Computed values

* Ti2SbP (P63/mmc): r2SCAN formation energy per atom -1.01 eV atom⁻¹
* Li9NS3 (Pm-3m): HSE06+D3 formation energy per atom -1.27 eV atom⁻¹
* Ag2CuRuO4 (P2/m): r²SCANh formation energy per atom -0.71 eV atom⁻¹
* copper antimony disulfide (CuSbS2) (Pnma): HSE06+D3 formation energy per atom -0.33 eV atom⁻¹ [lab value: formation enthalpy -126.9 kJ/mol (powder, 298 K, EMF with a Cu+ solid electrolyte)]
* Sr3Ir (Cmcm): r2SCAN formation energy per atom -0.17 eV atom⁻¹
* V2Cu (I4/mmm): LDA formation energy per atom 0.20 eV atom⁻¹
* CuAl5Se8 (F-43m): r2SCAN formation energy per atom -0.91 eV atom⁻¹
* ScRuB4 (Cmmm): r2SCAN formation energy per atom -0.68 eV atom⁻¹